Computed values

## DyMg2Ir3 in P-3m1
r2SCAN results
minimum over directions of the r2SCAN phonon-limited resistivity ρ at 300 K: 4.56 uOhm cm
resistivity anisotropy ρ_max/ρ_min (r2SCAN): 1.04
r2SCAN electron-phonon resistivity at 77 K in the Ziman approximation: 0.93 uOhm cm
phonon-limited (1/ρ)(dρ/dT) at T = 300 K from r2SCAN: 0.350 % per K
electron transport lifetime τtr at 300 K (Drude model, r2SCAN): 24.1 fs
r2SCAN plasma frequency: 6.59 eV

## TaW3 in Immm, (114) slab
r2SCAN results
γ_surf: 3.69 J/m²

## PbCuScS3 in Cmcm
r2SCAN results
net spin moment: 0.00 μB/atom

## Sm7Mo7O30 in P-1
r2SCAN+U results
formation energy: -2.81 eV per atom

## wolframite-type magnesium tungsten oxide
r2SCAN results
K0: 150 GPa
experiment: bulk modulus 160 GPa (wolframite, powder, high-pressure x-ray diffraction)

## gamma-iron(III) oxide-hydroxide in Cmc21
r2SCAN+U+rVV10 results
formation energy: -1.46 eV per atom
experiment: formation enthalpy -549.6 kJ/mol (at 298 K, by acid-solution calorimetry)

## spinel MgZr2S4
r2SCAN results
V/N: 21.6 A^3/atom

## Hf4S in P2/c
linear response in r2SCAN results
EPC constant λ calculated with r2SCAN: 0.51

## KTmO2 in P63/mmc
HSE06 results
formation energy: -2.89 eV per atom

## SrHf(BO3)2 in R-3
HSE06 results
calculated Eg^dir: 7.18 eV

## Sc3Mg7N2 in P-3m1
r2SCAN results
decomposition energy ΔEd (compound minus competing phases): 14 meV atom⁻¹
electronic DOS g(EF): 0.41 per eV per atom

## BaO (barium monoxide) in P63/mmc
r2SCAN results
ρ_calc: 5.12 g/cm^3
decomposition energy ΔEd (compound minus competing phases): 42 meV atom⁻¹
atomization energy per atom: 5.16 eV per atom
experiment: BaO (Fm-3m): cohesive energy 5.09 eV per atom; BaO (rock salt, Fm-3m): density 5.992 g/cm³ (298 K, X-ray density)

## KV4O8 in I4/m
HSE06 results
calculated band gap: 1.63 eV

## MgMo2O7 in P21, (10-1) surface
r2SCAN results
γ_surf: 0.42 J/m²

## In3SnO6 in R3
phonons alone in r2SCAN, at 300 K results
electronic mean free path ℓ at T = 300 K calculated with r²SCAN: 6.6 nm

## Li2In3Sn3 in P-3m1
r2SCAN results
calculated band gap: 0.00 eV

## Rb4NbInP4 in I222, temperature: 900, bands: hse06, carriers: holes, doping: 19
strained cells' stresses (r2SCAN) results
AMSET input longitudinal modulus: 37 GPa

## BiScGaO4 in R-3m
r2SCAN results
V/N: 13.3 A^3/atom

## hexagonal yttrium oxide sulfide in P-3m1
r2SCAN results
ρ_calc: 4.89 g/cm^3
decomposition energy ΔEd (compound minus competing phases): -105 meV atom⁻¹
atomization energy per atom: 6.89 eV per atom
experiment: density 4.89 g/cm³ (hexagonal)

## CaCu4Au in Cmmm
r2SCAN results
ρ_calc: 8.63 g/cm^3
atomization energy per atom: 3.75 eV per atom
electronic DOS g(EF): 0.382 per eV per atom

## Zn2Pt2SnO8 in C2/m
HSE06 results
calculated Eg^dir: 2.90 eV

## Ca2CuTeO6 in P-1
r2SCAN+U results
ρ_calc: 5.14 g/cm^3
decomposition energy ΔEd (compound minus competing phases): 12 meV atom⁻¹

## SrZnOTe in P3m1
r2SCAN results
ρ_calc: 5.26 g/cm^3
decomposition energy ΔEd (compound minus competing phases): 31 meV atom⁻¹
atomization energy per atom: 3.89 eV per atom

## TiTa3S8 in P-3m1
vdW-DF-cx results
ρ_calc: 6.27 g/cm^3
decomposition energy ΔEd (compound minus competing phases): 9 meV atom⁻¹
electronic DOS g(EF): 0.44 per eV per atom

## Gd2O3 (gadolinium(III) oxide) in C2/m
r2SCAN results
ρ_calc: 8.38 g/cm^3
decomposition energy ΔEd (compound minus competing phases): 32 meV atom⁻¹
atomization energy per atom: 7.00 eV per atom
experiment: Gd2O3 (phase not stated): density 7.41 g/cm³ (theoretical density)

## TiSiO4 in Cmmm
HSE06 results
calculated Eg^dir: 2.76 eV
ρ_calc: 4.29 g/cm^3
decomposition energy ΔEd (compound minus competing phases): 169 meV atom⁻¹

## Cu7Ni2Te12 in P-31m
r2SCAN+rVV10 results
ρ_calc: 7.71 g/cm^3
decomposition energy ΔEd (compound minus competing phases): 79 meV atom⁻¹
atomization energy per atom: 3.31 eV per atom
electronic DOS g(EF): 0.55 per eV per atom

## AgCu2TaTe4 in P-42m
r2SCAN+rVV10 results
modulus of elasticity in shear: 19 GPa
Young's modulus E: 47 GPa

## GeSi2 in R-3
HSE06+D3 results
net spin moment: 0.00 μB/atom

## NaLaPt2O6 in R3
r2SCAN results
V/N: 13.4 A^3/atom

## Ba3Lu2Y2O9 in R3
r2SCAN results
K0: 116 GPa

## InGaSiSe2 in P3m1
r2SCAN+rVV10 results
K0: 35 GPa